Calculated properties

## fcc tungsten
WC results
remark: doubtful: the cell is unstable against strain in DFT
elastic constant C11: 87.62 GPa
elastic constant C12: 413.2 GPa
elastic constant C44: -107.8 GPa

## Co-Ag-Al compound CoAg2Al3 in #156, -1% uniaxial strain parallel to [1-100]
DFT-PBE results
density of electronic states g(E) within roughly 0.2 eV on either side of the Fermi level: 0.526 states/eV per atom
spin polarization near the Fermi level: -17.33 %
maximum local spin moment: 0.541 Bohr magnetons
energy relative to the unstrained structure: 0.367 meV atom⁻¹
uniaxial stress (+ tensile, − compressive): -0.779 GPa

## CGeSi6 in #156
PET-MAD-S 1.6 (machine-learned potential) results
mean atomic volume: 17.8 A^3/atom

## InGaZnO4 (IGZO) in #160, -1% (0001) biaxial strain
DFT-PBE results
electron band mass: 0.18 m₀
experiment: unstrained InGaZnO4 (amorphous): electron mass = 0.34 m_e

## LaLuO3 (lanthanum lutetium oxide) in #156
DFT (r2SCAN) results
mean atomic volume: 14.4 A^3/atom

## La2YAlO6 in P4/mmm
DFT (r2SCAN) results
D_calc: 6.069 g/cm³
average distance from each atom to its closest neighbor: 2.112 Å
a-axis length: 4.116 Å
length of lattice vector c: 7.910 Å
average distance from the Y site to its 6 nearest neighbors: 2.101 Å

## iridium platinum nickel silicide IrPt2NiSi4 in #6, -3% (100) biaxial strain
DFT-PBEsol results
density of electronic states g(E) within roughly 0.2 eV on either side of the Fermi level: 0.243 states/eV per atom
energy relative to the unstrained structure: 26.72 meV atom⁻¹
⟨σ∥⟩ (tension positive): -10.41 GPa

## 1T-lithium titanium disulfide
MACE-MPA-0 (machine-learned potential) results
mean atomic volume: 16.0 A^3/atom
experiment: volume = 16.03 Å³/atom (diffraction)

## indium gallium nitride In2GaN3 in #164
GW (G0W0@PBEsol) results
theoretical band gap: 1.32 eV

## Ga3P2As in Imm2
DFT-PBEsol results
theoretical minimum direct energy gap: 1.286 eV

## NiV2 in Fm-3m
PET-OMat-S (machine-learned potential) results
remark: without LO-TO splitting
ω_max(Γ): 226 1/cm

## cubic barium titanate, uniaxial [001] strain of +2%, laterally clamped
PBEsol+U results
theoretical band gap: 2.12 eV
experiment: unstrained BaTiO3 (Pm-3m): band gap = 3.41 eV (thermal gap from high-temperature equilibrium conductivity (above 600 C), conductivity minimum vs PO2)

## ordered PbZr0.5Ti0.5O3 in #38
DFT-PBEsol results
a-axis length: 7.934 Å
unit cell dimension b: 5.771 Å
length of lattice vector c: 5.939 Å
D_calc: 7.933 g/cm³
average distance from each atom to its closest neighbor: 2.013 Å
d_min(Pb–first shell): 2.381 Å

## CuGeSb2S5 in #156, -0.5% (0001) biaxial strain
rev-vdW-DF2 results
out-of-plane strain ε⊥ for the (0001) orientation: 0.509 %

## titanium molybdenum silicide TiMoSi in #156
DFT-PBEsol results
formation energy: -0.10 eV atom⁻¹

## tin bismuth telluride SnBi2Te4, two-dimensional (2D) nanosheet
DFT-PBE results
formation energy: -0.25 eV atom⁻¹

## TiSiO4 (titanium orthosilicate) in #82
PBE+U results
Debye temperature derived from elastic moduli: 298.4 K

## scandium bismuth oxide ScBiO3 in #194
rSCAN results
theoretical minimum direct energy gap: 2.088 eV

## ordered Cd0.25Hg0.25Zn0.5S in #156
DFT (r2SCAN) results
Debye temperature derived from elastic moduli: 245.6 K

## ordered Ba0.5Sr0.5RuO3 in #225
DFT (LDA) results
remark: doubtful: it includes the strain energy of another functional's geometry
formation energy: -2.18 eV atom⁻¹

## ordered Sr0.5Ca0.5SnO3 in #51, Pmma ordering, 33% unlike pairs
DFT (LDA) results
formation energy: -2.63 eV atom⁻¹

## ordered Sn0.6Si0.4 in #160
MACE-MPA-0 (machine-learned potential) results
min. optical phonon freq. at Γ (imag. as negative): 26.85 1/cm

## LuSi2NbO8 in #119
SevenNet-l3i5+D3(BJ) (machine-learned potential) results
remark: without LO-TO splitting
ω_max(Γ): 1037 1/cm

## chromium aluminum nitride Cr3AlN in #221, in the Cr3GaN lattice
MACE-MPA-0 (machine-learned potential) results
longitudinal acoustic velocity (polycrystalline average): 7.590 km s⁻¹
S-wave velocity of the polycrystalline material: 3.607 km s⁻¹
Debye temperature derived from elastic moduli: 540.3 K